First-principles data

Formula; Space group; System; measured; Theory; Remark; Result
TaLuPbBaO6; R3; gap: HSE06, wavelength: 193, period: 100, width: 30, height: 150; -; r2SCAN with the gap of HSE06, with independent particles; -; "193 nm refractive index (RI) of the film 2.90; imaginary refractive index k of the film at 193 nm 1.12"
AlGaAg2Te4; I-42m; -; -; r2SCAN+rVV10; -; net magnetization 0.00 μB per atom
Ag3Li; P63/mmc; -; -; r²SCAN; -; "density ρ 8.29 g/cm3; energy relative to competing phases 1 meV/atom; atomization energy per atom 2.66 eV/atom; DOS at the Fermi level 0.31 per eV per atom"
MgLiCs3Se2I2; I-4m2; (001) surface; -; r2SCAN+rVV10; may be polar; surface energy 1.00 J/m2
Co2P; Fm-3m; (210) surface, no spin; -; r²SCAN; -; surface energy 2.52 J/m2
Sc5Y10TlK14S30; C2; -; -; HSE; -; calculated band-gap energy 3.04 eV
tsumoite (BiTe); -; -; formation enthalpy -34 kJ/mol (298 K, EMF of concentration cells); r2SCAN+rVV10; -; ΔEf -0.23 eV/atom
Ga2BAsS2; P3m1; -; -; r2SCAN+rVV10; -; V/N 18.7 A^3/atom
Sn4GaInK2; P212121; -; -; phonons at Γ and the response to a field (r2SCAN+rVV10); -; "static dielectric constant εs (AMSET input) 22.0; effective phonon energy for polar optical scattering 8 meV"
WBaO3F2; P21; -; -; HSE; -; V/N 16.8 A^3/atom
rhombohedral BiI3; R-3; (10-14) surface; -; r2SCAN+rVV10; -; surface energy 0.20 J/m2
Cu3AsO4; Pmn21; -; -; r2SCAN+U; -; net magnetization 0.00 μB per atom
TiMn3O8; P-1; -; -; PBEsol+U; -; static k value 27.5
massicot (PbO); -; -; density 9640 kg/m³ (yellow, 298 K), cohesive energy 3.4134 eV per atom (yellow, 0 K); r²SCAN; -; "density ρ 9.04 g/cm3; energy relative to competing phases 11 meV/atom; atomization energy per atom 4.07 eV/atom"
YSb3Se6; Pm; -; -; MPB, on r2SCAN with the gap of HSE06; -; minimum waveguide pitch (two guides, λ = 1310 nm) 754 nm
Hf6Sc8ZnN15; R-3m; (0001) surface; -; r²SCAN; -; vacuum work function 4.25 eV
GeO2; I41/amd; -; -; G0W0@r2SCAN (with r2SCAN's spin-orbit coupling added); -; "calculated Eg^dir (G0W0+SOC) 5.90 eV; calculated direct QP gap minus fundamental QP gap (G_0W_0, SOC included) 0.71 eV"
In2HgSe4; P-42m; -; -; DD-RSH-CAM with spin-orbit coupling; -; calculated Eg^dir − Eg (DD-RSH-CAM) 0.00 eV
SrGe2O5; P-1; wavelength: 193, thickness: 2000, diameter: 80, bias: 5, gap: HSE06, bands: semilocal; -; HSE06, with r2SCAN's spin-orbit correction; -; calculated band gap energy Eg of the photodiode material 4.34 eV
Mn2Ni3Mg6O12; C2; temperature: 300; -; Boltzmann equation in r2SCAN+U; -; "mean relative phonon linewidth at 300 K (BTE, r2SCAN+U) 1.52 %; relative contribution of phonon coherences to the lattice thermal conductivity at 300 K (BTE, r2SCAN+U) 8.15 %"
Fe2YLuLi2H12; I-42d; temperature: 300, mass of: Y, mass: 175.0; -; Boltzmann equation in r2SCAN, with Y's mass set to 175; -; "average lattice thermal conductivity at 300 K (BTE, r2SCAN) with the atomic mass of one element changed 4.52 W m⁻¹ K⁻¹; maximum directional κL at 300 K from the r2SCAN phonon Boltzmann transport equation with one element's mass modified 4.56 W m⁻¹ K⁻¹; smallest principal component of the lattice thermal conductivity tensor at 300 K from the Boltzmann transport equation with r²SCAN and a modified mass for one element 4.44 W m⁻¹ K⁻¹; ratio of κph along the most conductive direction to that along the least conductive at 300 K with one element assigned a different mass (Boltzmann transport, r²SCAN meta-GGA) 1.03; isotopically pure average lattice thermal conductivity at 300 K (r2SCAN, BTE, one element's mass changed) 4.53 W m⁻¹ K⁻¹; mean phonon Γ/ω at 300 K (r2SCAN BTE, atomic mass of one species altered) 4.00 %"
IrTa4Si3; I4/mcm; -; -; GGA-PBEsol; -; net magnetization 0.00 μB per atom
MoW5Te12; P-62m; -; -; HSE; -; net magnetization 0.00 μB per atom
GaSCl; P213; -; -; r²SCAN; -; net magnetization 0.00 μB per atom